Crystal & Symmetry & Case & experimental value & Theory & Theoretical E$_{gap}$ [eV] \\
\hline
rock-salt ScN & Fm-3m & (110) surface, 6.4 Å film & bulk ScN (Fm-3m): band gap 0.9 eV & DFT (PBE) & 0.99 \\
trigonal AlGa$_{5}$N$_{6}$(10$\bar{1}$0) & P31m & 14.3 Å film & - & vdW-DF-C09 & 2.16 \\
tetragonal bismuth oxyselenide(101) & I4/mmm & 7.5 Å film & - & PBE+D3(BJ) & 1.73 \\
monoclinic BiS$_{4}$Ta & Cm & atomically thin sheet, 2 layers & - & DFT (PBE) & 0.00 \\
ZrSSe & P3m1 & - & ZrSSe (P-3m1): band gap 1.46 eV (single crystal, n-type, approximate) & optB88-vdW & 0.44 \\
monoclinic GaInS$_{3}$(010) & Cm & 7.7 Å film & bulk GaInS3 (P61): band gap 2.73 eV (imaging spectroscopic ellipsometry) & DFT (PBEsol) & 1.88 \\
monoclinic Cl$_{2}$I$_{2}$MnPb & P2/m & atomically thin sheet, 2 layers & - & PBE+D3(BJ) & 1.84 \\
cubic palladium diselenide(001) & Pa$\bar{3}$ & 12.5 Å film & bulk PdSe2 (distorted pyrite-type orthorhombic, Pbca): band gap 0.4 eV & rev-vdW-DF2 & 0.00 \\
zinc-blende GaAs & F-43m & - & band gap 1.42 eV (zincblende, 297 K, earlier measurement quoted from literature) & GLLB-SC & 0.98 \\
monoclinic AsGa$_{2}$N(010) & Cm & 10.7 Å film & - & DFT (PBEsol) & 1.30 \\
GeSiN2O & Cc & - & - & DFT (PBEsol) & 3.83 \\
Mo$_{2}$Si$_{6}$W & - & slab cut parallel to the (001) plane, about 10 Å thick ({100} on the underlying tetragonal axes), with Ta for the outermost Mo & - & AM05 & 0.00 \\
hexagonal MgPb$_{3}$ & P$\bar{6}$m2 & - & - & optB88-vdW & 0.00 \\
Mo$_{2}$Nb & - & slab cut parallel to the (10$\bar{1}$0) plane, about 12 Å thick ({211} on the underlying cubic axes), with Ta for the outermost Mo & - & DFT (PBEsol) & 0.00 \\
tetragonal silver(I) perrhenate(001) & I4$_{1}$/a & 11.3 Å film & - & DFT (PBEsol) & 1.97 \\
ZnWO4 & P2/c & - & - & DFT (PBE) & 2.87 \\